crystal	space group	system	functional	remark	result	measured
SnCl3F3Si	C2/m	-	SevenNet-l3i5+D3(BJ) (machine-learned potential)	-	minimum optical phonon frequency ω_min at the Γ point (imaginary modes negative) -28.68 cm-1	-
Mo₄CrNb	Cmmm, orthorhombic	-	GGA-PBEsol	-	average DOS within approximately ±0.2 eV of the Fermi level 0.574 states/eV per atom; modulus of rigidity (Hill average) 113.7 GPa; aggregate Young's modulus Y (VRH) 297.3 GPa; ν_VRH 0.307; vL (polycrystal) 6.475 km s⁻¹; speed of sound (shear waves, polycrystal) 3.413 km s⁻¹	-
anti-NiAs-type niobium(III) nitride	-	+3% uniaxial strain along [11-20]	HISS+SOC	-	calculated band gap 0.00 eV	unstrained NbN (phase not stated): band gap = 0 eV (a metal, no gap)
Zn₄Zr₃Si₂	P6̄2m, hexagonal	-	HSE	-	minimum optical phonon frequency ω_min at the Γ point (imaginary modes negative) 99.53 cm-1	-
SnCo₂Ti	P4/mmm, tetragonal	-0.5% biaxial strain in the (001) plane	r²SCAN	-	magnetic moment 0.51 μ_B/atom	unstrained SnCo2Ti (L2_1 Heusler, Fm-3m): saturation moment per atom = 0.4925 μB (5 K, SQUID magnetometry)
copper niobium sulfide	P4̄3m, cubic	on the lattice of Cu3VS4	MVS	-	harmonic mean of the directional hole effective masses 0.776 m_0	-
LiSbO₂	P4/nmm, tetragonal	-	LDA	-	harmonic mean of the directional hole effective masses 0.529 m_0; median energy of optical transitions 3.874 eV	-
BaSrRhGe	R3m	-3% biaxial strain in the (0001) plane, other dimensions held	r²SCAN	-	average DOS within approximately ±0.2 eV of the Fermi level 0.970 states/eV per atom; strain energy Es 19.48 meV per atom; average in-plane stress (tensile positive) -3.117 GPa	-
Al₆AsP₅	Cm, monoclinic	+2% uniaxial strain along [001], other dimensions held	r²SCAN	-	harmonic mean of the directional hole effective masses 0.351 m_0; strain energy Es 4.171 meV per atom; applied uniaxial stress (σ > 0 for tension) 3.196 GPa	-
K3NbO2SeS	Cmc21	-	r²SCAN	-	effective mass of electrons 1.24 m_0	-
CuMnS₂	R3̄m, rhombohedral	on the lattice of MnPdS2	r²SCAN	doubtful: it relaxed to a cell whose proportions differ from the given one's by over 8%	average DOS within approximately ±0.2 eV of the Fermi level 0.364 states/eV per atom; mean magnitude of the group velocity on the Fermi surface 2.845 10⁵ m/s; spin polarisation in the vicinity of the Fermi level 99.30 %; maximum local spin moment 3.861 Bohr magnetons	-
Hf2PdN	Cmcm	+1% uniaxial strain along [100]	MACE-MPA-0 (machine-learned potential)	-	strain energy Es 0.999 meV per atom; applied uniaxial stress (σ > 0 for tension) 2.142 GPa	-
double perovskite NbLa₂LiO₆	-	-	r²SCAN	doubtful	harmonic mean of the directional hole effective masses 2.428 m_0	-
Mo₆Ti₇	R3̄m, rhombohedral	+1.5% biaxial strain in the (0001) plane	LDA	-	calculated band gap 0.00 eV	-
PbBa₂O₂S₂	P2₁/m, monoclinic	on the lattice of Ba2GeO2S2	r²SCAN	-	mean NN distance 2.360 angstrom; average distance from the Pb site to its 2 nearest neighbors 2.104 angstrom	-
Cd₃PbSe₂S₂	P1, triclinic	P1 order with 68% unlike pairs	GGA-PBEsol	-	volume 26.8 Å³ per atom	-
Al₂Cu₂PtIr	Fmm2, orthorhombic	-	r²SCAN	-	density ρ 10.93 g/cc; mean NN distance 2.452 angstrom; lattice parameter a 5.197 angstrom; lattice constant b 9.179 angstrom; lattice parameter c 7.242 angstrom; average distance from the Ir site to its 9 nearest neighbors 2.653 angstrom	-
phenanthrene (C₁₄H₁₀)	-	at 3 GPa	r2SCAN+D3(BJ)	without LO-TO splitting	highest Γ-point phonon frequency 3251 cm-1	C14H10 (P21) at ambient pressure: highest zone-centre phonon = 3088 cm⁻¹ (295 K, Raman scattering)
ordered In₀.₆Al₀.₄As₀.₄Sb₀.₆	R3m, rhombohedral	-	r²SCAN	-	enthalpy of formation -0.31 eV atom⁻¹	-
Ba₃As₂Sb	P6̄2m, hexagonal	-3.6% biaxial strain in the (10-10) plane	r²SCAN	-	strain energy Es 17.03 meV per atom; average in-plane stress (tensile positive) -1.900 GPa	-
Al₂Pt₂CoCrTi₂	Pmmm, orthorhombic	-	GGA-PBEsol	-	lattice parameter a 4.156 angstrom; lattice constant b 4.277 angstrom; lattice parameter c 6.107 angstrom; density ρ 9.955 g/cc; mean NN distance 2.569 angstrom; shortest Al–neighbor distance in the first coordination shell 2.563 angstrom	-
MoV₃C₄	I4/mmm, tetragonal	-	HSE	doubtful: it includes the strain energy of another functional's geometry	energy relative to the P4/mmm ordering -4.848 meV per atom	-
Co₂Mg₄YSr	Amm2, orthorhombic	-	r²SCAN	doubtful: a missing or small moment may come from starting with too little spin, or none	average DOS within approximately ±0.2 eV of the Fermi level 0.781 states/eV per atom	-
AlGa₂In₄P₇	R3m, rhombohedral	+0.5% uniaxial strain along [1-100]	GGA-PBEsol	-	effective mass of electrons 0.09 m_0	-